Computed values

Crystal	Symmetry	System	lab value	Theory	Remark	Result
FeNiB	P4/nbm	double counting: fixed, bands: r2scan, kelvin: 600	-	r2SCAN+DMFT at 600 K with a fixed double counting, paramagnetic	-	Eg (DMFT, paramagnetic) 0.0 eV; largest persistent on-site moment along one axis in the paramagnetic DMFT solution 0.85 μ_B; largest DMFT instantaneous on-site magnetic moment (z component) 1.93 μ_B
NbO6SrV	C2/c	-	-	r2SCAN	-	formation enthalpy -2.98 eV per atom
Cu2MnO4Sn	C2/m	-	-	r2SCAN+U	-	maximum local moment m_max 4.24 μ_B; net magnetization 0.00 T; energy of the lowest non-ferromagnetic order relative to the ferromagnetic state -5.5 meV per magnetic atom
BC2V3	Cmcm	-	-	r2SCAN	-	volume 9.0 Å³/atom
Pd3As2S6	P-3m1	-	-	rev-vdW-DF2	-	calculated electronic band gap 0.14 eV
MoP2Tc	Pmn2_1	-	-	r2SCAN	-	net magnetic moment μ 0.00 Bohr magnetons per atom
B4CoFe3Y4	P-4m2	-	-	r2SCAN	-	theoretical density 5.45 g/cm^3; ΔE vs. competing phases 38 meV atom⁻¹; cohesive energy per atom 5.33 eV per atom; DOS at EF 0.60 per eV per atom
Nd2MgIrO6	P21/c	-	-	HSE06	4f levels left out	calculated smallest valence-to-conduction band separation at the same k-point 1.53 eV
GaTiV(21-30) surface	P6_3/mmc	-	-	PBEsol	-	specific surface energy 2.30 J/m^2
MgSn3Te4	Pm-3m	(310) surface	-	r2SCAN+rVV10	-	specific surface energy 0.40 J/m^2
In2Se3	Fddd	-	In2Se3 (R-3m): volume 27.85 Å³/atom (diffraction)	r2SCAN+rVV10	-	volume 25.9 Å³/atom
CoIn2Ir3Ni	P1	-	-	r2SCAN	-	theoretical density 13.36 g/cm^3; ΔE vs. competing phases 47 meV atom⁻¹; cohesive energy per atom 5.16 eV per atom; DOS at EF 0.79 per eV per atom
N5PrWZn3	P2_1	-	-	r2SCAN	-	volume 13.5 Å³/atom
O7Pb2Ta2	Ima2	-	-	r2SCAN	-	net magnetic moment μ 0.00 Bohr magnetons per atom
AlAs3Ca3	Pnma	-	-	r2SCAN	-	bulk modulus 50 GPa
MnFeGe2	P21	-	-	r2SCAN	-	theoretical density 7.81 g/cm^3; ΔE vs. competing phases 135 meV atom⁻¹; cohesive energy per atom 3.90 eV per atom; DOS at EF 0.46 per eV per atom